DFT results

Crystal	Space group	System	Functional	Result	lab value
orthorhombic CsYZnSe$_{3}$	#63	r2SCAN+rVV10 optimized structure	TASK	computed least direct gap 3.51 eV	band gap 2.41 eV ((010) face, optical)
chalcopyrite CGSe	#122	-	r²SCAN0	isotropic shear modulus 32.9 GPa; isotropic Young's modulus 85.6 GPa; isotropic Poisson's ratio 0.299; elastic constant C11 97.6 GPa; elastic constant C12 55.4 GPa; elastic constant C13 57.9 GPa	-
cubic aluminium nitride	#216	-	r²SCAN0	highest phonon at Γ with LO-TO splitting 942 cm⁻¹; LO phonon at Γ 942 cm⁻¹	zone-centre LO phonon 902 cm⁻¹ (zincblende)
rhombohedral trinickel tellurate	#146	-	vdW-DF-cx	spin moment of Ni 1.46 μB	ordered moment 2.03 μB (for Ni, neutron powder diffraction)
cubic CeSn$_{3}$	#221	-	LDA	formation energy -0.57 eV/atom	formation enthalpy -234.4 kJ/mol (powder, direct calorimetry)
monoclinic Pb$_{5}$S$_{2}$I$_{6}$	#12	r2SCAN+rVV10 optimized structure	G0W0 from r²SCAN, plus r²SCAN's shift by spin-orbit coupling	computed least direct gap 2.32 eV	optical gap 2.0 eV (approximate value, reflection spectra)
fcc caesium	-	-	revTPSS	lattice constant a 7.833 Å	-
cubic potassium hydride	#225	-	MS2	lattice constant a 5.652 Å	a = 5.71 Å (rock salt)
orthorhombic Rb$_{2}$AgVS$_{4}$	#70	-	vdW-DF-cx	formation energy -1.00 eV/atom	-
cubic perovskite barium lithium fluoride	-	-	B3LYP	computed least direct gap 9.07 eV	band gap 9.8 eV
zincblende copper monochloride	-	-	PBE+D3	isotropic shear modulus 8.58 GPa; isotropic Young's modulus 24.5 GPa; isotropic Poisson's ratio 0.428; elastic constant C11 63.5 GPa; elastic constant C12 53.8 GPa; elastic constant C13 53.8 GPa	shear modulus 8.9 GPa, Young's modulus 24.8 GPa, Poisson's ratio 0.396 (zincblende, Hill average from single-crystal stiffnesses, ultrasonic pulse), C11 45.4 GPa (cubic, single crystal, 298 K), C12 36.2 GPa (sphalerite, 300 K)
orthorhombic caesium tetrachlorocuprate	#62	-	vdW-DF2	spin moment of Cu 0.50 μB	-